Simulation summary

r2SCAN run on NiTa (space group P4/nmm, no. 129) finished: bulk resistivity at room temperature = 15.5 μΩ·cm
r2SCAN run on CuPtBa2 (space group R3m, no. 160) finished: bulk resistivity at room temperature = 35.2 μΩ·cm
r2SCAN run on GaPd7 (space group Fm-3m, no. 225), lattice fixed to that of Pd7Sn finished: bulk resistivity at room temperature = 31.8 μΩ·cm
PBEsol run on Ni6ZrP4 (space group P-6m2, no. 187) finished: bulk resistivity at room temperature = 59.4 μΩ·cm
PBEsol run on Rh2Pt (space group P-3m1, no. 164) finished: bulk resistivity at room temperature = 6.7 μΩ·cm
PBEsol run on AuMgBa2 (space group P3m1, no. 156) finished: bulk resistivity at room temperature = 92.2 μΩ·cm
PBEsol run on CuSrSb (space group P-6m2, no. 187), lattice fixed to that of SrPtSb (remark: doubtful) finished: bulk resistivity at room temperature = 57.0 μΩ·cm
r2SCAN run on MnP-type nickel monosilicide (space group Pnma, no. 62), +3% (001) biaxial strain finished: bulk resistivity at room temperature = 10.0 μΩ·cm; vs expt.: unstrained NiSi (Pnma): resistivity = 14 μΩ cm
PBEsol run on SrMgAgAl2 (space group Imm2) finished: bulk resistivity at room temperature = 14.7 μΩ·cm
PBEsol run on zirconium carbosulfide MAX phase, (10-10) in-plane biaxial strain of +3%, no out-of-plane cell relaxation finished: bulk resistivity at room temperature = 17.2 μΩ·cm; vs expt.: unstrained Zr2CS (211 MAX phase, hexagonal, P63/mmc): resistivity = 176 μΩ cm (ceramic, 99.2% dense, 293.15 K, four-probe)
PBEsol run on WTa3 (space group Cmcm, no. 63), lattice fixed to that of V3W finished: bulk resistivity at room temperature = 5.1 μΩ·cm
r2SCAN run on Rh2Ru7 (space group P-31m, no. 162) finished: bulk resistivity at room temperature = 14.5 μΩ·cm
PBEsol run on Ta2NbRe (space group Fm-3m) finished: bulk resistivity at room temperature = 6.9 μΩ·cm
r2SCAN run on Rh3Ti (space group Pm-3m, no. 221) finished: bulk resistivity at room temperature = 12.1 μΩ·cm
PBEsol run on GaLaAlCa (space group F-43m, no. 216), lattice fixed to that of CaMgLaGa finished: bulk resistivity at room temperature = 48.0 μΩ·cm
PBEsol run on AuIr3 (space group Cmmm, no. 65), lattice fixed to that of Pt3Au finished: bulk resistivity at room temperature = 22.9 μΩ·cm
r2SCAN run on InAuNi (space group F-43m, no. 216) finished: bulk resistivity at room temperature = 6.5 μΩ·cm
PBEsol run on AlTi3CN MAX phase (space group P-3m1, no. 164) finished: bulk resistivity at room temperature = 38.9 μΩ·cm; vs expt.: AlTi3CN (312 MAX phase, P63/mmc): resistivity = 40 μΩ cm (300 K)
r2SCAN run on In2PdZr (space group P4/mmm, no. 123) finished: bulk resistivity at room temperature = 14.2 μΩ·cm
PBEsol run on ZnRhRuZr (space group Pmmm, no. 47) finished: bulk resistivity at room temperature = 18.0 μΩ·cm
PBEsol run on VTi4ZrN6 (space group R3, no. 146) finished: bulk resistivity at room temperature = 33.3 μΩ·cm
r2SCAN run on ZrCaP (space group P4/nmm, no. 129) finished: bulk resistivity at room temperature = 18.9 μΩ·cm
PBEsol run on AlCuY (space group C2/m, no. 12), lattice fixed to that of YCuZn finished: bulk resistivity at room temperature = 31.9 μΩ·cm
PBEsol run on TiMoSiGe3 (space group C2, no. 5) finished: bulk resistivity at room temperature = 48.5 μΩ·cm
r2SCAN run on La2CaSe3 (space group P-3m1, no. 164) finished: bulk resistivity at room temperature = 48.0 μΩ·cm
r2SCAN run on NiTiSi4 (space group R-3m, no. 166) finished: bulk resistivity at room temperature = 29.8 μΩ·cm
r2SCAN run on AgCu5 (space group F-43m, no. 216) finished: bulk resistivity at room temperature = 5.7 μΩ·cm
r2SCAN run on IrBa (space group P6_3/mmc, no. 194) (remark: doubtful) finished: bulk resistivity at room temperature = 8.7 μΩ·cm
PBEsol run on VWAl (space group I4mm) finished: bulk resistivity at room temperature = 36.0 μΩ·cm
PBEsol run on InRu2Zr (space group Fm-3m, no. 225) finished: bulk resistivity at room temperature = 27.2 μΩ·cm
PBEsol run on AlNb3C2 (space group P6_3/mmc, no. 194) finished: bulk resistivity at room temperature = 44.0 μΩ·cm
r2SCAN run on MoWTiTa (space group F-43m, no. 216) finished: bulk resistivity at room temperature = 13.6 μΩ·cm